crystal & symmetry & case & functional & remark & result & experimental value \\
\hline
rocksalt CaSe(110) surface & Fm-3m & 6.2-Å-thick slab & MS2 & doubtful: it includes the strain energy of another functional's geometry & γ$_{surf}$ 0.95 J m-2 & - \\
orthorhombic tridymite (SiO$_2$) & C222$_1$ & (110) slab, 4.4-Å-thick slab & DFT-r2SCAN & - & theoretical minimum vertical band gap 6.363 eV & bulk SiO2 (P42/mnm): optical gap 8.75 eV (single crystal, 290 K, optical absorption threshold) \\
scandium gallium aluminum nitride ScGaAlN$_3$ & P3m1 & (11-20) slab, 6.4-Å-thick slab & HSE03 & - & VBM depth below vacuum 5.15 eV & - \\
CoPtPdNi intermetallic & Pmmm & Ni-site Al, 12.5% Al doping & DFT-PBE & - & length of lattice vector a 3.625 Å; cell parameter along the b axis 3.834 Å; unit-cell parameter c 3.876 Å; doped-site bond distance d$_{avg}$, averaged over the 12 nearest neighbours 2.691 Å; change in average atomic volume 0.537 % & - \\
indium gallium antimonide InGa$_3$Sb$_4$ & R3m & Sb-site Te (site 2 of 4), 1 of 16 replaced & DFT-PBEsol & doubtful: it includes the strain energy of another functional's geometry & substitution energy E$_{sub}$ 0.04 eV & - \\
niobium molybdenum selenide NbMoSe$_4$ & P-6m2 & neutral Nb vacancy, 24-atom supercell, elemental reference states & DFT (LDA) & doubtful: it includes the strain energy of another functional's geometry & formation energy E$_f$ 4.34 eV & - \\
HfZrTiGeO$_8$ & Pmmm & - & DFT-PBE & - & bulk modulus 204 GPa & - \\
Li$_6$Cl$_4$IBr & Cmmm & - & PBEsol+D3(BJ) & - & m$_h$* (harmonic average over directions) 0.731 mₑ; Hill shear modulus 23.01 GPa; E$_{VRH}$ 56.34 GPa; largest normal-mode wavenumber at the simulation cell's Brillouin-zone center 420.5 cm⁻¹; ν$_H$ 0.224; longitudinal sound velocity v$_l$ (polycrystalline) 4.613 km/s & - \\
zirconium tungsten molybdenum nitride Zr$_3$WMo$_2$N$_6$ & R3 & - & MACE-MPA-0 (machine-learned potential) & - & ΔE$_f$ -0.84 eV/atom & - \\
Sr2Pb3 & P4/mbm & - & DFT-PBEsol & doubtful: it includes the strain energy of another functional's geometry & ΔE$_f$ -0.48 eV/atom & - \\
SrCuO2 & Cmcm & (001) surface, 7.8 Å film & PBE+D3(BJ) & - & γ$_{surf}$ 1.04 J m-2 & - \\
tantalum palladium selenide Ta$_2$PdSe$_6$ & C2/m & - & rev-vdW-DF2 & - & cell volume per atom 22.2 A^3/atom & - \\
HfGa2-type TiAl$_2$(001) surface & - & 6.0-Å-thick slab & DFT (LDA) & - & work function 4.52 eV & - \\
In$_3$PAs$_2$ & Pmm2 & - & SevenNet-l3i5 (machine-learned potential) & - & cell volume per atom 28.6 A^3/atom & - \\
TiTaCN(11-20) surface & R3m & 6.1-Å-thick slab & DFT-r2SCAN & doubtful: it includes the strain energy of another functional's geometry & γ$_{surf}$ 3.22 J m-2 & - \\
WSeTe & P-3m1 & - & rev-vdW-DF2 & - & theoretical minimum vertical band gap 0.824 eV & - \\
spinel MgCo$_2$O$_4$ & - & neutral Co vacancy, 28-site supercell & DFT-PBEsol & - & total spin moment per cell 2.998 Bohr magnetons; maximum local spin moment 0.409 Bohr magnetons & - \\
cesium rubidium oxide CsRb$_7$O$_4$ & R3m & - & rVV10 & - & theoretical energy band gap 0.30 eV & - \\
HfTaNbC3 & P3m1 & (11-20) surface, 8.0 Å film & DFT-r2SCAN & - & work function 3.68 eV & - \\
Si$_3$CGe$_2$ & I-4m2 & neutral C antisite on the Si site (next to 4 Ge), 30-site supercell & GFN1-xTB (tight binding) & - & N(E) within ~0.4 eV of E$_F$ 0.082 states/eV per atom & - \\
W$_2$Se$_3$Te & P3m1 & W-site Mo (next to 3 Se and 3 Te), 1 of 8 replaced & TPSS & - & theoretical width of the largest electronic gap close to E$_F$ 0.822 eV; theoretical ε(lowest unoccupied) − ε(highest occupied) 0.822 eV & - \\
titanium chromium tantalum oxide TiCrTa$_2$O$_8$ & Imm2 & - & DFT-PBEsol & - & N(E) within ~0.4 eV of E$_F$ 0.384 states/eV per atom; spin polarization near the Fermi level -0.85 %; maximum local spin moment 2.369 Bohr magnetons; alloy formation enthalpy from the I41md parent compounds CrTaO$_4$ and TiTaO$_4$ -7.475 meV per atom & - \\
D88 V$_5$Si$_3$ & - & vanadium-site Mo (8-fold site), 1 of 20 replaced & DFT-r2SCAN & - & N(E) within ~0.4 eV of E$_F$ 0.721 states/eV per atom; spin polarization near the Fermi level 12.13 %; maximum local spin moment 0.799 Bohr magnetons & - \\
β-Sn$_3$N$_4$ & P6$_3$/m & Sn-site Ga, 1 of 12 replaced & DFT-PBEsol & doubtful: the cell isn't fully relaxed & total spin moment per cell 0.091 Bohr magnetons; maximum local spin moment 0.013 Bohr magnetons & - \\